First-principles data

Crystal  Space group  System  Method  Remark  Result  measured
ordered Ta0.25Nb0.75C  Pm-3m, no. 221  Nb(Ta)^{0}, calculated in a cell of 32 atoms  DFT-PBEsol  -  average outward movement of the atoms coordinating the defect site 0.011 angstrom; maximum host-atom displacement 0.011 angstrom  -
In3PAsSb  P3m1  (11-20) surface, 8.9 Å film  HSEsol  -  calculated band gap 1.37 eV  -
PdSn  Pnma  (100) surface, 9.1 Å film  DFT-r2SCAN  -  D(E) averaged from about 0.2 eV below to about 0.2 eV above EF 0.373 states/eV per atom  -
HfMoN2  P-6m2, no. 187  -  SevenNet-l3i5 (machine-learned potential)  -  lowest Γ-point phonon frequency excluding acoustic modes (imaginary reported as negative) 124.5 cm-1  -
Al4N3F3  C2, no. 5  -  DFT-PBE  -  harmonic mean of the directional hole effective masses 1.976 mₑ; shear modulus (VRH average) 84.61 GPa; E_VRH 211.0 GPa; ν (Hill average) 0.247; longitudinal sound velocity vl (polycrystalline) 8.572 km s⁻¹  -
(11-20) CaHfO2F2 surface  R3m, no. 160  d_slab = 3.7 Å  DFT (LDA)  -  surface energy per unit area 0.76 J/m^2  -
ilmenite-type sodium metabismuthate  -  -  r2SCAN+rVV10  -  average volume per atom 14.1 Å³ per atom  volume = 14.31 Å³/atom (diffraction)
ZrSSe  P63mc, no. 186  -  GFN1-xTB (tight binding)  doubtful: it relaxed to a cell whose proportions differ from the given one's by over 8%  D(E) averaged from about 0.4 eV below to about 0.4 eV above EF 0.582 states/eV per atom  -
VSnSe4  P2/m, no. 10  2D sheet, 2-layer-thick film  vdW-DF-cx  -  net magnetic moment μ 0.13 μB per atom  -
LiF2H  R-3m, no. 166  V(F)^{0}, -2% biaxial strain in the (0001) plane of the ordered structure, 32-atom supercell  PBE0@PBE  -  calculated energy of the lowest unoccupied state relative to the highest occupied state 4.897 eV; net spin magnetisation per cell 1 μB; largest atomic spin magnetic moment 0.217 μB  -
Sb2Se3  Pnma  sheet, 1 layer  r2SCAN+rVV10  -  ionization energy 5.35 eV  Sb2Se3 (orthorhombic, Pbnm setting, Pnma): ionisation energy = 5.13 eV ((100) face, XPS valence band edge and secondary electron cut-off)
(11-20) ordered Ta0.5Nb1.5Mo surface  P-3m1, no. 164  d_slab = 6.8 Å  DFT-PBE  -  electron work function 4.68 eV  -
NaBiSSe  Pmn21  -  SevenNet-0 (machine-learned potential)  without LO-TO splitting  maximum zone-center phonon frequency (no LO-TO splitting) 213 cm-1  -
BaSr2Pt3Sb3  R32, no. 155  -  LDA+SOC  -  D(E) averaged from about 0.4 eV below to about 0.4 eV above EF 0.537 states/eV per atom  -
Hf2TiVO8  Pm, no. 6  In(Hf) (site 1 of 2), 1 in every 4 substituted  DFT-PBE  -  cell parameter a 6.113 angstrom; b 3.824 angstrom; lattice parameter c 9.520 angstrom; doped-site bond distance d_avg, averaged over the 5 nearest neighbours 2.121 angstrom; volume change per atom -0.325 %  -
RuAuGe2  Pmn21  -  DFT (LDA)  doubtful: it includes the strain energy of another functional's geometry  formation energy from the elements -0.11 eV atom⁻¹  -